Simulation summary

formula  space group  theory  calculated band gap [eV]  experiment
CsAlMo2O8  P-4  r²SCAN  4.80  -
beta-hafnium nitride chloride  -  HSE06  3.22  band gap 3.5 eV (β, indirect, approximate)
K<sub>5</sub>PdSbH<sub>2</sub>  P4/mmm  HSE06  0.69  -
LiNiIn<sub>2</sub>  Fm-3m  r²SCAN  0.00  -
WMoSe4  P-6m2  HSE06+D3  1.64  Mo0.5W0.5Se2 (monolayer, P63/mmc): optical gap 1.63 eV (monolayer, 12 K, photoluminescence)
CsClF  I4/mmm  HSE06  4.97  -
MgGa<sub>2</sub>Br<sub>8</sub>  I-4m2  HSE06  3.91  -
MgZr<sub>2</sub>N<sub>2</sub>I<sub>4</sub>  C2/m  HSE06  2.93  -
ScAuSi  P-6m2  HSE06  0.00  -
Cs<sub>4</sub>MoO<sub>5</sub>  I4  DD-r2SCANH with spin-orbit coupling  5.85  -
CeLi$_2$I$_2$Cl$_4$  C2/m, No. 12  HSE06  1.95  -
alpha-trisodium phosphate  P-42<sub>1</sub>c  r²SCAN  5.08  -